| formula | symmetry | system | measured | functional | remark | result |
|---|---|---|---|---|---|---|
| rhombohedral CaOs2O6 | No. 155 | - | - | DFT-r2SCAN | - | heat of formation -1.59 eV per atom |
| trigonal MnZr2Cl6 | No. 164 | - | - | r2SCAN+U | - | net spin moment 0.00 μB per atom |
| orthorhombic Rb2MgSnO4 | No. 58 | - | - | DFT-HSE06 | - | calculated direct band gap 4.48 eV |
| cubic MgCdFe4O8 | No. 216 | - | - | r2SCAN+U | - | ρ 5.08 g/cc; formation energy with respect to competing phases 37 meV/atom |
| trigonal LiMg2AlF8 | No. 149 | gap: HSE06, wavelength: 200, thickness: 500 | - | an independent-particle absorption spectrum (r2SCAN, shifted to HSE06's gap) | - | calculated absorption onset relative to the band gap 0.04 eV; real part of the complex refractive index at 200 nm 1.42; birefringence (λ = 200 nm) 0.010 |
| Ti2PTe2 | R-3m | - | - | DFT-PBE | - | mean atomic volume 23.4 Å3/atom |
| tetragonal KMgN | No. 129 | - | - | DFT-HSE06 | - | calculated direct band gap 2.60 eV |
| tetragonal potassium monoxide | No. 141 | - | K2O (Fm-3m): formation enthalpy = -361.5 kJ/mol, or -1.249 eV/atom (298 K) | DFT-HSE06 | - | heat of formation -0.91 eV per atom |
| cubic thallium hexachlorostannate | No. 225 | - | - | DD-r2SCANH with spin-orbit coupling | - | Eg^dir − Eg (DD-r2SCANH) 0.26 eV |
| FeBe4Si | F-43m | - | - | DFT-r2SCAN | - | B0 186 GPa |
| tetragonal EuRh2B2 | No. 139 | - | - | DFT-PBE | - | mean atomic volume 15.3 Å3/atom |
| RbTlCl2 | Fm-3m | - | - | r2SCAN with spin-orbit coupling | - | r²SCAN spin-splitting energy ΔE at the VBM 0.000 meV; Rashba spin-orbit coupling strength at the top of the valence band in r2SCAN 0.00 eV Å; r2SCAN spin splitting at the conduction band minimum 0.000 meV; r2SCAN Rashba coefficient αR at the CBM 0.00 eV Å; r2SCAN VBM valley splitting 0.000 meV |
| orthorhombic manganese hexafluorozirconate | No. 74 | - | MnZrF6 (cubic, ordered ReO3 type, Fm-3m): density = 3.177 g/cm³ (X-ray density) | DFT-r2SCAN | - | ρ 2.48 g/cc; formation energy with respect to competing phases 81 meV/atom; E_coh per atom 5.31 eV per atom |
| tetragonal FeRuO4 | No. 109 | - | - | r2SCAN+U | - | mean atomic volume 10.5 Å3/atom |
| CaBe2Si2O7 | Pmn21 | - | - | DFT-r2SCAN | - | net spin moment 0.00 μB per atom |
| triclinic Li4Fe5MoO10 | No. 2 | - | - | r2SCAN+U | the magnetic order is undecided | maximum atomic magnetic moment μ_max 3.96 μ_B; magnetisation μ0M 1.22 T; energetic preference for ferromagnetism over the lowest-lying alternative ordering -35 meV per magnetic atom |
| orthorhombic EuAl2Se4 | No. 66 | - | EuAl2Se4 (orthorhombic): density = 4.75 g/cm³ (X-ray density) | r2SCAN+rVV10 | - | ρ 4.78 g/cc; formation energy with respect to competing phases -54 meV/atom; E_coh per atom 4.39 eV per atom |
| tetragonal MgBeC4 | No. 134 | - | - | DFT-r2SCAN | - | net spin moment 0.00 μB per atom |
| L12 CoNi3 | - | - | - | DFT-r2SCAN | - | ρ 9.20 g/cc; E_coh per atom 4.66 eV per atom; DOS at EF 1.114 per eV per atom |
| BeBr2 | Ibam | - | density = 3.465 g/cm³ (orthorhombic, 298 K), cohesive energy = 3.13 eV per atom (heats of formation) | r2SCAN+rVV10 | - | ρ 3.57 g/cc; formation energy with respect to competing phases -1137 meV/atom; E_coh per atom 3.42 eV per atom |
| hexagonal ScCoGeH2 | No. 187 | - | - | r2SCAN+rVV10 | - | net spin moment 0.00 μB per atom |
| Ti2AlC MAX phase | P63/mmc | - | - | DFT-r2SCAN | - | mean atomic volume 13.9 Å3/atom |
| orthorhombic CaP2O3N2 | No. 26 | - | - | DFT-PBE | - | mean atomic volume 13.4 Å3/atom |
| orthorhombic GdFeB4 | No. 55 | - | - | DFT-r2SCAN | - | calculated E_gap 0.00 eV |
| hexagonal sodium hafnate | No. 193 | - | - | DFT-PBE | - | net spin moment 0.00 μB per atom |
| Sr2CrRuO6 | R-3 | - | - | r2SCAN+rVV10 | - | mean atomic volume 11.6 Å3/atom |
| pyrite-type stannic oxide | No. 205 | - | bulk modulus = 246 GPa (powder, multi-anvil X-ray diffraction) | DFT-PBE | - | B0 191 GPa |
| defect chalcopyrite cadmium selenogallate | - | - | smallest direct gap = 2.43 eV (direct, optical absorption), density = 5.32 g/cm³ (defect chalcopyrite) | r2SCANh | - | calculated direct band gap 2.52 eV; ρ 5.18 g/cc; formation energy with respect to competing phases -20 meV/atom |
| Lu5Os3Ir8B2 | Amm2 | - | - | DFT-r2SCAN | - | mean atomic volume 16.0 Å3/atom |
| tetragonal CsNaIn2Te4 | No. 97 | - | - | r2SCAN+rVV10 | - | ρ 5.25 g/cc; formation energy with respect to competing phases 36 meV/atom; E_coh per atom 2.94 eV per atom |
| tetragonal NdThRu3Si3 | No. 129 | - | - | DFT-r2SCAN | - | mean atomic volume 18.4 Å3/atom |
| tetragonal Sr2ZrReO6 | No. 87 | - | - | DFT-r2SCAN | - | maximum atomic magnetic moment μ_max 1.34 μ_B; magnetisation μ0M 0.00 T; energetic preference for ferromagnetism over the lowest-lying alternative ordering -101 meV per magnetic atom |